| Compound | Space group | System | Method | Phonon-limited resistivity at 300 K [μΩ cm] | experiment |
|---|---|---|---|---|---|
| hcp Zn | P63/mmc | +1.2% uniaxial strain along [11-20] | r²SCAN | 6 | unstrained Zn (hcp, P63/mmc): resistivity 6.1 μΩ cm (293 K) |
| AlB2-type B2Zr | - | (11-20)-plane biaxial strain: -1.6% | r²SCAN | 5 | unstrained B2Zr (P6/mmm): resistivity 9.2 μΩ cm (298 K) |
| δ′-Ti2N | I41/amd | - | GGA-PBEsol | 31 | - |
| CsCl-type AgMg | - | - | GGA-PBEsol | 4 | resistivity 4.873 μΩ cm |
| AlB2-type YB2 | P6/mmm | - | GGA-PBEsol | 13 | resistivity 39 μΩ cm (300 K) |
| B20 AlPt | P213 | - | GGA-PBEsol | 25 | resistivity 51 μΩ cm (cubic chiral B20 (FeSi type), single crystal, 300 K, electrical transport) |
| gamma-CuTi-type AgZr | - | - | r²SCAN | 16 | - |
| ZrGeSb | P4/nmm | on the lattice of TiGeSb | GGA-PBEsol | 13 | - |
| NbVCN | P3m1 | - | GGA-PBEsol | 25 | - |
| hexagonal close-packed Y | - | pressure: 4.5 GPa | r²SCAN | 68 | Y (P63/mmc) at ambient pressure: resistivity 57 μΩ cm (298 K) |
| intermetallic AlCu | R-3m | - | r²SCAN | 6 | AlCu (body-centered orthorhombic): resistivity 11.4 μΩ cm |
| NiAs-type CuSn | P63/mmc | +2% uniaxial deformation along [0001], cell otherwise fixed | GGA-PBEsol | 6 | - |